Calculated properties

## InBiO4 (space group #13)
M11 results
remark: doubtful
computed minimum direct band gap: 6.393 eV

## wurtzite magnesium telluride
PBEsol+SOC results
computed minimum direct band gap: 2.055 eV
experimental value: band gap 3.49 eV (β, wurtzite, direct)

## KBiTi2O6 (space group P4mm)
TPSS results
computed minimum direct band gap: 2.539 eV
experimental value: K0.5Bi0.5TiO3 (alloy, P4mm): optical gap 3.01 eV (ceramic, direct, UV-visible)

## Fr2CaZnI6 (space group P-3m1)
HLE16 results
computed minimum direct band gap: 3.030 eV

## MgZnS2 (space group P-4m2), +2% biaxial strain in the (001) plane
WC results
computed minimum direct band gap: 2.332 eV

## RbCuS (space group I4/mmm), started as I4/mmm
r2SCANh results
computed minimum direct band gap: 2.764 eV

## MgCd2S3 (space group P3m1)
PBEsol results
computed minimum direct band gap: 1.499 eV

## ordered ZnS0.5Te0.5 (space group #156), +2% uniaxial strain along [11-20]
PBEsol results
computed minimum direct band gap: 0.305 eV

## NaSnN (space group #186)
LDA results
computed minimum direct band gap: 1.406 eV

## B2NP (space group #122), -3.6% biaxial strain in the (001) plane, other dimensions held
LDA results
computed minimum direct band gap: 2.605 eV

## SrHfN2 (space group #166), on the lattice of CaHfN2
HSE06 results
computed minimum direct band gap: 1.507 eV

## wurtzite cadmium selenide (space group #186), +1.5% uniaxial strain along [11-20], other dimensions held
r²SCAN results
computed minimum direct band gap: 1.057 eV
experimental value: unstrained CdSe (α, P63mc): band gap 1.74 eV (298 K)

## orthorhombic perovskite lanthanum yttrium oxide, +2.4% biaxial strain in the (001) plane
evGW0@PBEsol results
computed minimum direct band gap: 7.889 eV

## T-yttrium niobate
BLYP results
computed minimum direct band gap: 3.957 eV
experimental value: YNbO4 (C2/c): band gap 4.4 eV (transmittance)

## Bi2TlO4F (space group #12)
BEEF-vdW results
computed minimum direct band gap: 1.654 eV

## ordered Mg0.25Zn0.75Se (space group #115)
r²SCAN results
computed minimum direct band gap: 2.143 eV

## YRhF6 (space group #148)
DSH results
computed minimum direct band gap: 8.581 eV

## orthorhombic lanthanum tantalate
SG4 results
computed minimum direct band gap: 3.429 eV

## 27R-silicon carbide, +1.5% uniaxial strain along [1-100]
r²SCAN results
computed minimum direct band gap: 3.559 eV
experimental value: unstrained SiC (3C, F-43m): smallest direct gap 5.8 eV (X5v-X1c critical point transition, assigned with band calculation, reflectivity)

## Na2HgSiSe4 (space group #121)
BLYP results
computed minimum direct band gap: 1.616 eV

## KLu2NbO6 (space group #12)
r²SCAN results
computed minimum direct band gap: 3.863 eV

## magnesium metastannate (MgSnO3) (space group #11)
DD-RSH-CAM results
computed minimum direct band gap: 5.213 eV

## wurtzite gallium antimonide
r²SCAN results
computed minimum direct band gap: 0.407 eV
experimental value: GaSb (P63mc): band gap 0.84 eV (nanostructure, monochromated valence EELS onset)

## GaAlAsBi (space group #156), on the lattice of GaAlAsSb
r²SCAN results
remark: doubtful: the gap is so narrow that the bands may be crossed or inverted
computed minimum direct band gap: 0.099 eV